First-principles data

trigonal Ti5MoAl2C4 (space group P3m1) by SevenNet-l3i5 (machine-learned potential) => stiffness matrix element C44 75.89 GPa, Poisson's ratio (Voigt–Reuss–Hill average) 0.273, polycrystalline longitudinal sound velocity 7.693 km/s, polycrystalline shear wave velocity 4.298 km/s, elastic Debye temperature θ_D 609.5 K
rhombohedral InGa6P7 (space group R3m), at 2 GPa by PBEsol => lowest optical-branch frequency at the BZ center (negative for an imaginary mode) 39.29 1/cm
tetragonal Cu2CrS4 (space group P-42m) by LDA (remark: doubtful: the gap is so narrow that the bands may be inverted) => electron band mass 1.68 mₑ
orthorhombic Cs4Mg2Zn2As3P (space group Fmm2) by PBEsol => G_Hill 16.10 GPa, isotropic Young's modulus in the Voigt–Reuss–Hill (VRH) scheme 37.79 GPa, Poisson's ratio (Voigt–Reuss–Hill average) 0.173, polycrystalline longitudinal sound velocity 2.934 km/s, polycrystalline shear wave velocity 1.844 km/s
trigonal AlSiP (space group P3m1) by HSE06 => calculated band gap E_g 1.69 eV
scheelite-type ZrGeO4, (001) plane strained biaxially by +4.5% by CHGNet 0.3.0 (machine-learned potential) => energy difference ΔE with respect to the unstrained lattice 44.95 meV/atom, average in-plane stress (tensile positive) 13.63 GPa
orthorhombic Ba3SrO4 (space group Cmmm) by r2SCAN (remark: without LO-TO splitting) => highest optical phonon frequency at Γ 416 1/cm
rhombohedral KCuF2 (space group R-3m) by SevenNet-l3i5 (machine-learned potential) => bulk modulus B 22 GPa
hexagonal CuTiSn (space group P63mc) by SCAN (remark: doubtful: it includes the strain energy of another functional's geometry) => formation energy -0.31 eV per atom
orthorhombic Al6AsSb5 (space group Pmm2) by rMS-RPBEl => reciprocal of the direction-averaged inverse hole effective mass 0.307 mₑ
Ta3W2Mo (space group P2/m) by HSE06 => atomic volume 16.7 Å3/atom
Ag2Au2SnPbO4 (space group C2), -0.5% biaxial strain in the (001) plane by PBEsol => energy difference ΔE with respect to the unstrained lattice 0.178 meV/atom, average in-plane stress (tensile positive) -0.343 GPa
orthorhombic CaAlGaSe4 (space group Ama2) by MS2 (remark: doubtful) => reciprocal of the direction-averaged inverse hole effective mass 0.649 mₑ
monoclinic MgV2O6 (space group C2/m), -3.6% [100] uniaxial strain, lateral dimensions fixed by r2SCAN (remark: doubtful: a label or description may not fit the structure that was computed; without LO-TO splitting) => highest optical phonon frequency at Γ 1019 1/cm; vs experimental value: unstrained MgV2O6 (monoclinic brannerite-type, C2/m): highest zone-centre phonon 922 cm⁻¹ (powder, 300 K, Raman)
monoclinic Y6Cr2InN3 (space group C2/m) by LDA (remark: not the ground state; doubtful: it includes the strain energy of another functional's geometry) => excess enthalpy over a mechanical mixture of R-3m Y2InN and R-3m Y2CrN -4.867 meV/atom
tetragonal Ta5MoSi2 (space group P-4m2) by r2SCAN => density 13.55 g/cc, avg. NN distance r_NN 2.600 angstrom, lattice parameter a 5.070 angstrom, lattice parameter c 5.039 angstrom, average nearest-neighbor distance at the 14-coordinate Ta site 2.940 angstrom